Computed values

compound; symmetry; experiment; functional; mean atomic volume [Å^3/atom]
monoclinic Au₅Ba₅Zn₂; C2/m, No. 12; -; r2SCAN; 31.0
monoclinic NiO₆PdY₂; C2/m, No. 12; -; r2SCAN+U; 11.5
AuVS2; R-3m; AuVS2 (P63/mmc): volume = 16.49 Å³/atom (diffraction); r2SCAN; 18.9
triclinic Cl₆Se₄Yb; P1̄, No. 2; -; r2SCAN+rVV10; 28.0
orthorhombic Au₅CaPd₂; Pbam, No. 55; -; r2SCAN; 17.7
monoclinic AsBiSe₃; P2₁/m, No. 11; -; r2SCAN+rVV10; 30.8
Pt3ScO6; Cmmm; -; r2SCAN; 11.7
AuICl4; C2/c; -; r2SCAN+rVV10; 30.8
K3YBi2Se6; C2/m; -; r2SCAN+rVV10; 29.5
cubic Al₁₆Pt₇Zr₆; Fm3̄m, No. 225; -; r2SCAN; 16.2
monoclinic CaGaGe₃; P2₁/m, No. 11; -; r2SCAN; 22.6
CrFeIr2; Pmm2; -; r2SCAN; 13.3
cubic Fe₂W; Fd3̄m, No. 227; -; r2SCAN; 12.8
hexagonal Ag₄In₆Sr; P6̄m2, No. 187; -; r2SCAN; 23.5
CuAsTe3; Cmc21; -; r2SCAN+rVV10; 27.8
hexagonal AuBa₂CuSb₂; P6̄m2, No. 187; -; r2SCAN+rVV10; 29.8